Simulation summary

- SrGa2B2O7 (space group R32): r2SCAN+D4 volume 14.6 Å³/atom; vs measured: SrGa2B2O7 (Cmcm): volume 11.67 Å³/atom (diffraction)